Computed values

CaO<sub>10</sub>SrTi<sub>4</sub> [P1], at the lattice parameters of SrCaGe<sub>4</sub>O<sub>10</sub> by HSE06 hybrid DFT => calculated lowest direct bandgap 4.631 eV
HfS<sub>4</sub>Sn [C2/m] by r2SCAN+D3(BJ) => mass density 5.162 g/cm³, nearest-neighbor distance averaged over all atoms 2.542 Å, lattice parameter along the a axis 13.35 Å, lattice constant b 3.630 Å, cell length c 6.360 Å, conventional unit cell angle β 117.4 °
Sn4Se3Te [Pm] by rev-vdW-DF2 => mass density 6.090 g/cm³, nearest-neighbor distance averaged over all atoms 2.811 Å, lattice parameter along the a axis 4.564 Å, lattice constant b 4.264 Å, cell length c 11.76 Å, conventional unit cell angle β 90.04 °
carbon ditelluride [Pbcn], at p = 0.5 GPa by GW (G₀W₀@HSE06) => calculated lowest direct bandgap 1.830 eV
ilmenite-type LiNbO3 [R-3], +2.25% uniaxial strain along [1-100], other dimensions held by GW (G₀W₀@HSE06) => calculated lowest direct bandgap 6.321 eV [measured: unstrained LiNbO3 (R3c): smallest direct gap = 4.3 eV (single crystal, 298 K, direct transition)]
AuInO<sub>2</sub> [R-3m] by DFT (PBEsol) => electronic DOS in a window of about ±0.2 eV centered on the Fermi energy 0.172 states/eV per atom, ⟨v<sub>F</sub>⟩ 1.917 10⁵ m/s
CsKS [Pnma], at the lattice parameters of RbKS by r2SCAN meta-GGA => calculated band gap E<sub>g</sub> 3.30 eV
SmSc2O4Cl [P4/mmm] by r2SCAN meta-GGA => calculated band gap E<sub>g</sub> 0.00 eV
Al<sub>2</sub>Au<sub>3</sub>GaTi<sub>3</sub>Zn<sub>3</sub> [P-1] by BEEF-vdW => electronic DOS in a window of about ±0.4 eV centered on the Fermi energy 0.621 states/eV per atom
Pb2In2O5 [Immm] by r2SCAN meta-GGA => effective mass of electrons 1.06 m0
spinel-type dilithium molybdate by DFT-LDA (remark: doubtful: it includes the strain energy of another functional's geometry) => ΔE<sub>f</sub> -2.43 eV per atom [measured: Li2MoO4 (R-3): formation enthalpy = -1520 kJ/mol (298.15 K, National Bureau of Standards evaluation of thermochemical measurements)]
NO<sub>2</sub>PbTa [P4/mmm], at the lattice parameters of BaTaNO<sub>2</sub> by r2SCAN meta-GGA => elastic stiffness coefficient c<sub>13</sub> 108.1 GPa, elastic stiffness coefficient c<sub>33</sub> 404.5 GPa, elastic stiffness coefficient c<sub>44</sub> 101.6 GPa, Poisson's ratio from the Hill-averaged bulk and shear moduli 0.256, polycrystalline longitudinal sound velocity 5.612 km/s, S-wave velocity of the polycrystalline material 3.212 km/s